crystal & symmetry & case & method & remark & result & experiment \\
\hline
Sr$_2$HfGeO$_6$ & Fm$\bar{3}$m, cubic & - & DFT (r2SCAN) & without LO-TO splitting & ω$_{max}$(Γ) 850 1/cm & - \\
Ga$_4$AsSb$_3$ & P$\bar{4}$m2, tetragonal & - & PET-MAD-S 1.6 (machine-learned potential) & - & cell volume per atom 27.3 Å³ per atom & - \\
half-Heusler TiPdSn & F$\bar{4}$3m, cubic & - & optB88-vdW & - & cell volume per atom 20.3 Å³ per atom & - \\
AlN & F-43m & - & GW (G0W0 from LDA) & - & computed smallest valence-to-conduction band gap at the same k-point 5.788 eV & AlN (F-43m): smallest direct gap = 5.93 eV (film, spectroscopic ellipsometry) \\
W$_2$CoSi & F$\bar{4}$3m, cubic & - & PET-OMat-S (machine-learned potential) & - & polycrystalline P-wave velocity 4.843 km/s; transverse elastic wave velocity in the polycrystal 2.029 km/s; Debye characteristic temperature from elastic data 283.7 K & - \\
ZrC & Fm$\bar{3}$m, cubic & with the lattice vectors of TiC & revPBE & - & Poisson's ratio (Hill) 0.288; polycrystalline P-wave velocity 10.23 km/s; transverse elastic wave velocity in the polycrystal 5.586 km/s; Debye characteristic temperature from elastic data 851.7 K & unstrained ZrC (NaCl type, Fm-3m): Debye temperature = 649 K (calorimetric); unstrained ZrC (cubic, Fm-3m): Poisson's ratio = 0.19 \\
GaSBr & Pmmn, orthorhombic & -3.6% [010] uniaxial strain, lateral dimensions fixed & SevenNet-0+D3(BJ) (machine-learned potential) & - & energy difference ΔE with respect to the unstrained lattice 6.798 meV per atom; longitudinal stress in uniaxial tension (+) or compression (−) -2.642 GPa & - \\
orthorhombic ZnSiN$_2$ & - & ε$_{biax}$ = +1% in the (001) plane, all other strains zero & DFT (PBEsol) & - & electron effective mass 0.32 m_0 & - \\
Zr$_2$VTiSe$_8$ & - & 2D sheet & DFT (PBEsol) & doubtful & near-Fermi-level density of states (DOS, window half-width ≈ 0.2 eV) 0.395 states/eV per atom & - \\
Si$_8$C$_7$Ge & P3m1, trigonal & - & DFT (r2SCAN) & - & near-Fermi-level density of states (DOS, window half-width ≈ 0.4 eV) 0.096 states/eV per atom & - \\
Hg$_2$STe & P3m1, trigonal & (0001) biaxial strain, ε = +0.5% & DFT (PBEsol) & without LO-TO splitting & ω$_{max}$(Γ) 235 1/cm & - \\
AlBN$_2$ & Pmma, orthorhombic & - & rev-vdW-DF2 & - & cell volume per atom 11.7 Å³ per atom & - \\
14H-SiC & - & ε$_{biax}$ = +1.5% in the (10$\bar{1}$0) plane, all other strains zero & DFT (PBE) & - & electron effective mass 0.47 m_0 & unstrained SiC (phase not stated): electron mass = 0.6 m_e \\
CaLa2ZrO6 & P21/c & - & DFT (PBEsol) & - & mean distance d$_{avg}$ of the 4 nearest atoms from the Ca site 2.219 Å & - \\
SnGeSeTe & R3m, rhombohedral & (11$\bar{2}$0) biaxial strain, ε = +1% & PBE0@PBE & - & computed electronic band gap 1.06 eV & - \\
Cd$_2$MgTe$_3$ & I$\bar{4}$m2, tetragonal & - & r2SCAN+rVV10 & - & cell volume per atom 34.3 Å³ per atom & - \\
CuPt-ordered InGaAs2 & R3m & - & revPBE+D3(BJ) & - & lowest zone-centre optic mode frequency (negative when imaginary) 44.40 1/cm & - \\
In$_2$PAs & P$\bar{4}$m2, tetragonal & (001) biaxial strain, ε = -1.2% & DFT (PBE) & - & computed electronic band gap 0.16 eV & - \\
InGa3Se2S2 & P3m1 & -1.5% uniaxial strain along [1-100] & DFT-LDA & - & cell volume per atom 22.9 Å³ per atom & - \\
Mo3WS8 & Pmm2 & - & vdW-DF-C09 & - & K$_0$ 66 GPa & - \\
WSeTe & - & 2D sheet & WC & - & computed electronic band gap 1.47 eV & - \\
Sc$_2$S$_3$ & C2/m, monoclinic & +0.5% [010] uniaxial strain & DFT (PBE) & - & longest S bond length in the first coordination shell 2.646 Å; mean transverse strain ε$_{trans}$ -0.108 % & - \\
InGaSbAs & Cm, monoclinic & - & DFT (PBE) & - & cell volume per atom 29.8 Å³ per atom & - \\
LiIn$_2$Sn & Fm$\bar{3}$m, cubic & - & rev-vdW-DF2 & doubtful: the cell is unstable against strain in DFT & c$_{11}$ 24.31 GPa; c$_{12}$ 41.20 GPa; c$_{44}$ 1.89 GPa & - \\